crystal  symmetry  system  measured  theory  remark  result
orthorhombic SnCu₂Te₃  Imm2, #44  -0.8% biaxial strain in the (001) plane  -  r²SCAN  -  maximum first-shell bond length around tellurium 2.860 Å; strain along the (001) plane normal 0.947 %
triclinic AlSeH  P1, #1  -  -  r²SCAN+D3(BJ)  -  cell volume per atom 21 Å3/atom
monoclinic RuAsTe  P2₁/c, #14  -  -  r²SCAN  -  lowest ω_opt(Γ) (< 0 if imaginary) 95.61 cm-1
orthorhombic MnFrBr₂Cl  Cmcm, #63  -  -  HSE  not the ground state  mean nearest-neighbour (NN) distance of bromine for a coordination number of 2 2.717 Å
orthorhombic AuK₂Br₂Cl₂  Cmmm, #65  -  -  HSE  -  incompressibility 12 GPa
trigonal Pt₃TeSe₅  P3m1, #156  -  -  r²SCAN+D3(BJ)  -  density of states within about 0.2 eV of the Fermi energy 0.259 states/eV per atom
delafossite CoPdO₂  R3̄m, #166  +2.4% shear strain between [11-20] and [1-100]  unstrained CoPdO2 (R-3m): plasma energy = 0.285 eV (single crystal, along c, 295 K, polarized reflectance)  GGA-PBEsol  -  density of states within about 0.2 eV of the Fermi energy 0.191 states/eV per atom; average vF 4.460 10⁵ m/s; orientationally averaged unscreened plasma frequency 3.562 eV; ρ0λ averaged over transport directions 22.56 10⁻¹⁶ Ω m²; E(ε) − E(0) 1.595 meV atom⁻¹; shear stress component 2.207 GPa
monoclinic CaH₄S₂Br₂  C2/m, #12  -  -  vdW-DF-cx  -  lowest ω_opt(Γ) (< 0 if imaginary) -230.4 cm-1
anti-rutile Ti₂N  -  -  -  GGA-PBEsol  -  density of states within about 0.2 eV of the Fermi energy 0.484 states/eV per atom; VRH shear modulus G 127.2 GPa; E_VRH 319.6 GPa; elastic stiffness coefficient c11 322.7 GPa; elastic stiffness coefficient c12 205.6 GPa; elastic stiffness coefficient c13 113.2 GPa
monoclinic Ga₂InAg₃S₆  C2/m, #12  -  -  r²SCAN+D3(BJ)-ATM  -  ⟨ε∞⟩ 7.004; long-wavelength refractive index n∞ averaged over polarisation directions 2.646
α-V₂O₅  Pmmn, #59  -  volume = 12.65 Å³/atom (diffraction)  r²SCAN  -  cell volume per atom 13 Å3/atom
trigonal ordered Hf₀.₅Ti₀.₅N  P3̄m1, #164  -  -  AM05  -  cell volume per atom 10 Å3/atom
tetragonal AuPtZn₂Ba  I4mm, #107  -  -  r²SCAN  -  density of states within about 0.2 eV of the Fermi energy 0.411 states/eV per atom; orientationally averaged unscreened plasma frequency 5.151 eV; ħω_p,ab 5.264 eV; ωp ∥ c 4.917 eV; ρ0λ averaged over transport directions 14.33 10⁻¹⁶ Ω m²; resistivity–mean free path product in the basal plane 13.78 10⁻¹⁶ Ω m²
Zr3NiCu2Al3  P-62m  -  -  HSE12s+SOC  -  cell volume per atom 16 Å3/atom
tetragonal InSrBa₂N  P4/mmm, #123  -  -  r²SCAN  -  density of states within about 0.2 eV of the Fermi energy 1.218 states/eV per atom; orientationally averaged unscreened plasma frequency 2.996 eV; ħω_p,ab 2.811 eV; ωp ∥ c 3.336 eV; ρ0λ averaged over transport directions 18.63 10⁻¹⁶ Ω m²; resistivity–mean free path product in the basal plane 21.36 10⁻¹⁶ Ω m²
orthorhombic CdCuCsS₂  Cmme, #67  -  -  r²SCAN  -  direction-averaged hole mass mh (harmonic mean) 1.490 m₀